Task: estimate the GW (G₀W₀@PBEsol) result for ordered Al0.25Ga0.75P (P-43m).
Answer: calculated bandgap energy 2.05 eV

Q: What does DFT-PBEsol give for a (001) film of WSi2 (about 12 Å thick, with Ge for the outermost Si)?
A: The calculated bandgap energy is 0.00 eV.

Task: estimate the MS2 result for ordered Si0.25Ge0.75 (Cm).
Answer: calculated bandgap energy 0.52 eV

Task: estimate the HSE06@PBE result for a (001) slab of B1 RbF (8.4 Å thick film).
Answer: calculated bandgap energy 6.79 eV
In the lab, bulk RbF (Fm-3m) shows a band gap of 10.4 eV.

Task: estimate the DFT (LDA) result for a (110) slab of PbTe (Fm-3m) (13.5 Å thick film).
Answer: calculated bandgap energy 0.61 eV
Experimentally, bulk PbTe (Fm-3m) has a band gap of 0.29 eV (powder, diffuse reflectance).

Q: What does PBE0@PBE give for a (110) slab of GaP (5.8 Å thick film)?
A: The calculated bandgap energy is 1.79 eV.
Measurements on bulk GaP (zincblende, F-43m) find a band gap of 2.25 eV (indirect).

Q: What does vdW-DF-C09 give for Sr2Ca2SnGe (Pmn21)?
A: The calculated bandgap energy is 0.33 eV.

Q: What does DFT-PBE give for a (010) slab of ordered Hf0.5Ti0.5N (C2/m) (4.6 Å thick film)?
A: The calculated bandgap energy is 0.00 eV.

Q: What does HSE06@PBE give for α-GeSe (Pnma)?
A: The calculated bandgap energy is 1.15 eV.
Experiment gives GeSe (Pnma) a band gap of 1.16 eV (orthorhombic).

Task: estimate the DFT-PBE result for a (010) slab of CoPtNi (Imm2) (7.3 Å thick film).
Answer: calculated bandgap energy 0.00 eV

Task: estimate the AM05 result for the (100) surface of PtCu5 (C2/m) (15.7 Å film).
Answer: calculated bandgap energy 0.00 eV

Task: estimate the rVV10 result for a two-dimensional structure of TaWS4 (Cm) (1-layer slab).
Answer: calculated bandgap energy 0.00 eV

Task: estimate the DFT-PBE result for a (010) slab of ordered Ga1.5Al0.5S3 (Cm) (3.7 Å thick film).
Answer: calculated bandgap energy 1.34 eV

Task: estimate the DFT-r2SCAN result for the (100) surface of GdCuAs2 (P4/nmm) (7.9 Å film).
Answer: calculated bandgap energy 0.00 eV

Q: What does r2SCAN+rVV10 give for a (110) slab of TiNbSi4 (F222) (4.2 Å thick film)?
A: The calculated bandgap energy is 0.00 eV.

Q: What does HSE06@PBE give for a (010) slab of InGaAlN3 (Cm) (9.7 Å thick film)?
A: The calculated bandgap energy is 2.37 eV.